DFT results

PBEsol gives cubic argentous oxide (under uniaxial strain of +0.75% in the [110] direction) a calculated energy gap of 0.00 eV. As measured, unstrained Ag2O (Pn-3m) has a band gap of 1.4 eV.
rVV10 gives cubic cesium tin(IV) bromide in Fm-3m (cell parameters taken from Cs<sub>2</sub>SnI<sub>6</sub>) a calculated energy gap of 1.25 eV.
HSE06@PBE predicts that monoclinic O<sub>4</sub>SiSn in P2<sub>1</sub> (under uniaxial strain of -1.5% in the [001] direction) has a calculated energy gap of 4.95 eV.
WC gives tetragonal FeMnTiV in P4mm a calculated energy gap of 0.00 eV.
WC gives orthorhombic Al<sub>4</sub>NbSb<sub>4</sub>Sc<sub>2</sub>V in C222 a calculated energy gap of 0.00 eV.
HSE06 predicts that trigonal Ge<sub>9</sub>Si<sub>6</sub>Sn in P3m1 (+2.4% equibiaxial strain in (0001)) (remark: doubtful: the step to a band edge, which was taken from another method's bands, may not hold here) has a calculated energy gap of 0.00 eV.
LDA gives TiSiO4 in Cmmm a calculated energy gap of 1.06 eV.
WC predicts that tetragonal HfO<sub>6</sub>Sr<sub>2</sub>Zr in P4/mmm has a calculated energy gap of 3.34 eV.
GW (G0W0 from PBE) predicts that orthorhombic Mg<sub>3</sub>O<sub>4</sub>Zn in Cmmm has a calculated energy gap of 5.27 eV.
PBEsol predicts that cubic AlBiCa<sub>2</sub>O<sub>6</sub> in Fm-3m has a calculated energy gap of 0.65 eV.
PW91 predicts that monoclinic Ta<sub>2</sub>W<sub>3</sub> in C2/m has a calculated energy gap of 0.00 eV.
r²SCAN+D3(BJ) predicts that MoReS4 in Pm (+0.5% uniaxial strain along [100]) has a calculated energy gap of 0.00 eV.
SCAN gives cubic perovskite strontium tin oxide (under uniaxial strain of -1% in the [001] direction) a calculated energy gap of 1.73 eV. Measurements on unstrained SrSnO3 (perovskite, Pnma) find an optical gap of 4.06 eV.
HSE06@PBE gives ZnSnO2 in P4mm (on the lattice of CdSnO2) a calculated energy gap of 2.07 eV.
PBE gives tetragonal O<sub>6</sub>PbSrZr<sub>2</sub> in P4/mmm a calculated energy gap of 3.04 eV.
PBE predicts that Ge2Bi2Te5 in Cm (-0.8% biaxial strain in the (001) plane) has a calculated energy gap of 0.21 eV.
PW91 predicts that Ti5Sn3 in P63/mcm (-1.2% biaxial strain in the (0001) plane) has a calculated energy gap of 0.00 eV.
HSE06@PBE predicts that W2TeO9 in Cmmm (+3% shear strain between [100] and [001]) has a calculated energy gap of 2.23 eV.
PBEsol gives TaVO5 in Pm a calculated energy gap of 0.78 eV.
HSE06@PBE gives orthorhombic tantalum(V) oxide in Cmmm (+1% equibiaxial strain in (100)) a calculated energy gap of 3.96 eV. In the lab, unstrained Ta2O5 (Amm2) shows a band gap of 4.0 eV (powder, diffuse reflectance).
GW (G0W0 from PBE) predicts that trigonal Al<sub>3</sub>B<sub>2</sub>InN<sub>6</sub> in P3m1 has a calculated energy gap of 2.02 eV.
PBE predicts that orthorhombic As<sub>3</sub>Ga<sub>2</sub>In in Imm2 has a calculated energy gap of 0.00 eV.
HSEsol predicts that Ge3As4 in I-43d (+0.8% biaxial strain in the (001) plane) has a calculated energy gap of 0.21 eV.
PBE0 predicts that ε-indium(II) selenide has a calculated energy gap of 1.64 eV. Experiment gives it a band gap of 1.31 eV (4 K, near-band-edge photoluminescence peak).
PBE gives a sheet of HfWSe2Te2 a calculated energy gap of 0.00 eV.
HSE06 gives cubic As<sub>4</sub>GaIn<sub>3</sub> in P-43m a calculated energy gap of 0.32 eV. Measurements on As4GaIn3 (alloy, F-43m) find a band gap of 0.57 eV (13 K, photoluminescence).
PBE0 predicts that cubic SrTiO3 in Pm-3m (at 2 GPa) has a calculated energy gap of 4.04 eV. Experimentally, SrTiO3 (cubic perovskite, Pm-3m) at ambient pressure has a band gap of 3.25 eV.
HSE06 predicts that orthorhombic OsSeTe in Pmn2<sub>1</sub> has a calculated energy gap of 1.15 eV.
HSE06@PBE predicts that cubic Al<sub>3</sub>GaN<sub>4</sub> in P-43m (+1.6% equibiaxial strain in (001)) has a calculated energy gap of 4.48 eV. Measurements on Al0.75Ga0.25N (alloy, wurtzite, P63mc) find a band gap of 5.25 eV (film, 300 K, deep-UV photoluminescence).
PBEsol gives cubic AgNi<sub>2</sub>Sn in Fm-3m (cell parameters taken from Ni<sub>2</sub>MnSn) a calculated energy gap of 0.00 eV.
PBE predicts that hexagonal Cu<sub>2</sub>SeTe in P-6m2 (-1% equibiaxial strain in (0001)) has a calculated energy gap of 0.00 eV.
HSEsol gives rhombohedral triniobium octabromide in R-3m a calculated energy gap of 0.16 eV. Experiment gives it an optical gap of 0.37 eV (layer-dimerized low-temperature phase, single crystal, FTIR transmission spectroscopy).